First-principles data

At the r2SCAN+U level, BaYFe2O5 [#51] shows a hydrostatic pressure coefficient of the energy gap of -19.7 meV/GPa, a theoretical hydrostatic deformation potential of the gap (dE_g/dlnV) of 2.68 eV, a theoretical direct-gap volume deformation potential a_V of 2.78 eV, a normalized volume derivative of the magnetic moment, (V/M)(dM/dV) of 0.17 and a B of 136 GPa.
According to r²SCAN, Ba2LaSbO6 [R-3] has a hydrostatic pressure coefficient of the energy gap of 62.3 meV/GPa, a theoretical hydrostatic deformation potential of the gap (dE_g/dlnV) of -7.95 eV, a theoretical direct-gap volume deformation potential a_V of -7.95 eV and a B of 128 GPa.
According to r²SCAN, Ba(ClO3)2·H2O [#15] has a hydrostatic pressure coefficient of the energy gap of -27.9 meV/GPa, a theoretical hydrostatic deformation potential of the gap (dE_g/dlnV) of 0.96 eV, a theoretical direct-gap volume deformation potential a_V of 1.14 eV and a B of 34.3 GPa.
At the r2SCAN+rVV10 level, C17H13AgClN3O4S [#2] shows a hydrostatic pressure coefficient of the energy gap of -66.1 meV/GPa, a theoretical hydrostatic deformation potential of the gap (dE_g/dlnV) of 1.17 eV, a theoretical direct-gap volume deformation potential a_V of 1.08 eV and a B of 17.6 GPa.
According to r²SCAN, Zr2Pt2GaSb [#122] has a hydrostatic pressure coefficient of the energy gap of 11.7 meV/GPa, a theoretical hydrostatic deformation potential of the gap (dE_g/dlnV) of -1.71 eV, a theoretical direct-gap volume deformation potential a_V of -1.71 eV and a B of 146 GPa.
According to r²SCAN, YSiF7 [P21] has a hydrostatic pressure coefficient of the energy gap of 44.0 meV/GPa, a theoretical hydrostatic deformation potential of the gap (dE_g/dlnV) of -2.95 eV, a theoretical direct-gap volume deformation potential a_V of -3.17 eV and a B of 67.0 GPa.
According to r2SCAN+rVV10, pyrite-type CdSe2 [#205] has a hydrostatic pressure coefficient of the energy gap of 9.2 meV/GPa, a theoretical hydrostatic deformation potential of the gap (dE_g/dlnV) of -0.56 eV, a theoretical direct-gap volume deformation potential a_V of -1.37 eV and a B of 60.5 GPa.
According to r²SCAN, Zr2Ni2AlSb [#122] has a hydrostatic pressure coefficient of the energy gap of -1.2 meV/GPa, a theoretical hydrostatic deformation potential of the gap (dE_g/dlnV) of 0.16 eV, a theoretical direct-gap volume deformation potential a_V of 0.21 eV and a B of 132 GPa.
According to r²SCAN, Ba2TiO3(TeO3) [#146] has a hydrostatic pressure coefficient of the energy gap of -114 meV/GPa, a theoretical hydrostatic deformation potential of the gap (dE_g/dlnV) of 7.29 eV, a theoretical direct-gap volume deformation potential a_V of 8.38 eV and a B of 64.2 GPa.
At the r²SCAN level, langbeinite-type Rb2Cd2Be3F12 shows a hydrostatic pressure coefficient of the energy gap of 24.5 meV/GPa, a theoretical hydrostatic deformation potential of the gap (dE_g/dlnV) of -0.78 eV, a theoretical direct-gap volume deformation potential a_V of -0.98 eV and a B of 31.8 GPa.
At the r2SCAN+U level, Sr2VO4 [#14] shows a hydrostatic pressure coefficient of the energy gap of 2.6 meV/GPa, a theoretical hydrostatic deformation potential of the gap (dE_g/dlnV) of -0.22 eV, a theoretical direct-gap volume deformation potential a_V of -0.41 eV, a normalized volume derivative of the magnetic moment, (V/M)(dM/dV) of 0.14 and a B of 86.4 GPa. Experimentally, Sr2VO4 (I4/mmm) has a bulk modulus of 135 GPa (powder, Vinet fit).
According to r2SCAN+rVV10, CaGeTe2 [Pm] has a hydrostatic pressure coefficient of the energy gap of -43.6 meV/GPa, a theoretical hydrostatic deformation potential of the gap (dE_g/dlnV) of 1.50 eV, a theoretical direct-gap volume deformation potential a_V of 1.13 eV and a B of 34.5 GPa.
At the r²SCAN level, chalcopyrite cadmium germanium phosphide shows a hydrostatic pressure coefficient of the energy gap of 91.1 meV/GPa, a theoretical hydrostatic deformation potential of the gap (dE_g/dlnV) of -6.75 eV, a theoretical direct-gap volume deformation potential a_V of -6.75 eV and a B of 74.1 GPa. Measurements on it find a pressure slope of the gap of 97 meV/GPa (300 K, absorption).
According to r2SCAN+rVV10, P2Se7 [#2] has a hydrostatic pressure coefficient of the energy gap of -208 meV/GPa, a theoretical hydrostatic deformation potential of the gap (dE_g/dlnV) of 2.66 eV, a theoretical direct-gap volume deformation potential a_V of 2.63 eV and a B of 12.8 GPa.
At the r2SCAN+rVV10 level, W3MoSe6S2 [P3m1] shows a hydrostatic pressure coefficient of the energy gap of -15.4 meV/GPa, a theoretical hydrostatic deformation potential of the gap (dE_g/dlnV) of 0.61 eV, a theoretical direct-gap volume deformation potential a_V of -1.33 eV and a B of 39.6 GPa.
At the r²SCAN level, CsNa3Li12Ge4O16 [#87] shows a hydrostatic pressure coefficient of the energy gap of 61.8 meV/GPa, a theoretical hydrostatic deformation potential of the gap (dE_g/dlnV) of -4.41 eV, a theoretical direct-gap volume deformation potential a_V of -4.35 eV and a B of 71.4 GPa.